Rb3YI6 in R-3 | HSE03 (remark: doubtful) | m_e*: 2.33 m_e
CsInCl3 in R-3 | r2SCAN+D3(BJ)-ATM | formation enthalpy: -1.78 eV per atom
Ir3Zn in #139 | LDA | atomic volume: 13.7 Å^3/atom
CaMgSn2O6 in #146 | r²SCAN | mean electronic dielectric constant ε_∞: 3.613 | directionally averaged long-wavelength refractive index: 1.901 | optical anisotropy Δn (n_e − n_o): -0.100
VRh in P2/m, +2% biaxial strain in the (001) plane, other dimensions held | r²SCAN | DOS near E_F (about ±0.2 eV): 0.739 states/eV per atom | elastic strain energy: 18.42 meV atom⁻¹ | average of the two in-plane principal stresses (tension taken as positive): 10.34 GPa
CdB2GeO6 in R-3 | GAM (remark: doubtful) | hole effective mass m_h* harmonically averaged over directions: 1.851 m_e
AuInS2 in #166 | AK13 | m_e*: 0.27 m_e
Li2CdSnS4 in #121, ε_biax = +1.5% in the (001) plane | MACE-MPA-0+D3(BJ) (machine-learned potential) | elastic strain energy: 1.464 meV atom⁻¹ | average of the two in-plane principal stresses (tension taken as positive): 0.702 GPa
MoTi5N6 in P4/mmm | PBEsol (remark: without LO-TO splitting) | highest phonon wavenumber at q = 0 (without LO–TO splitting): 611 1/cm
NaLi2BiI6 in #146, ε_biax = -1.5% in the (0001) plane | PBEsol | static ε_r: 11.9
Zr2Ta2Au in #139 | PET-OMAD-S (machine-learned potential) | formation enthalpy: -0.25 eV per atom
Hg2Pb5S4Se3 in #160 | HISS | computed E_g^dir: 1.350 eV | hole effective mass m_h* harmonically averaged over directions: 0.707 m_e
CsRb3Fe2O4 in #38 | HSE06 | m_e*: 0.73 m_e
KNaTl2I4 in #10, +3% strain along [100], no Poisson relaxation | LDA | computed bandgap energy: 2.48 eV
Ga2AlIn2Sb5 in #160 | TM (remark: doubtful: the cell isn't fully relaxed) | atomic volume: 30.8 Å^3/atom
Sc2In2AlN5 in #160 | r²SCAN | density ρ: 6.140 g/cm3 | avg. NN distance r_NN: 2.216 Å | unit cell dimension a: 3.180 Å | unit-cell edge length c: 38.59 Å | average In-site bond length (6 nearest neighbors): 2.303 Å
HfSi3C4 in P-4m2 | GW (G0W0@PBE) | computed bandgap energy: 1.11 eV
Ba2BiNbO6 in C2/m, +0.8% uniaxial strain along [001] | r²SCAN | unit cell dimension a: 10.48 Å | unit cell dimension b: 6.023 Å | unit-cell edge length c: 6.160 Å | density ρ: 7.063 g/cm3 | avg. NN distance r_NN: 2.176 Å | minimum first-shell coordination distance d_min of Ba: 2.712 Å
In2Ga2PSb3 in P3m1 | rMS-RPBEl (remark: doubtful: the cell isn't fully relaxed) | atomic volume: 30.2 Å^3/atom
La2AgAuIn2Ga4 in #5 | r²SCAN | lowest optical phonon frequency at Γ (imaginary shown as negative): 44.89 1/cm
TiAgAu in I4mm | MACE-MPA-0 (machine-learned potential) | lowest optical phonon frequency at Γ (imaginary shown as negative): 130.0 1/cm
BaSn2S3 in #164 | HSE06 | computed E_g^dir: 1.099 eV
ZnIn2PbCl6 in #146 | PET-MAD-S 1.6 (machine-learned potential) (remark: without LO-TO splitting) | highest phonon wavenumber at q = 0 (without LO–TO splitting): 278 1/cm
PtMn in #123, ε_biax = +1.5% in the (110) plane | WC | computed bandgap energy: 0.00 eV; vs experimental value: unstrained PtMn (P4/mmm): band gap = 0 eV (metallic, no gap)
Mg6AgZn in I4/mmm | HSE06 | computed bandgap energy: 0.00 eV
RbNiH in #63 | HSE06 (remark: doubtful: the cells may be in different spin or electronic states, so their differences needn't come from the stated change) | formation enthalpy: -0.02 eV per atom
InAu2ZnGa in #156 | BEEF-vdW | DOS near E_F (about ±0.2 eV): 0.349 states/eV per atom
4H-zinc(II) sulfide | G0W0+BSE | n at 589 nm including e–h interaction: 2.477; vs experimental value: ZnS (zincblende, F-43m): refractive index = 2.25 (at 10600 nm)
YCuSn in #186 | SevenNet-l3i5 (machine-learned potential) (remark: without LO-TO splitting) | highest phonon wavenumber at q = 0 (without LO–TO splitting): 172 1/cm
Ru2Al3 in #139, (110) biaxial strain, ε_∥ = -4.5%, ε_⊥ = 0 | HSE06 | lowest optical phonon frequency at Γ (imaginary shown as negative): 156.4 1/cm
NbRuCu in I4mm | HSE06 | DOS near E_F (about ±0.2 eV): 0.319 states/eV per atom | Fermi velocity averaged over the Fermi surface: 2.748 10⁵ m/s
ScAl2Ga2N5 in #160 | PBEsol | θ_D from the mean sound velocity: 586.8 K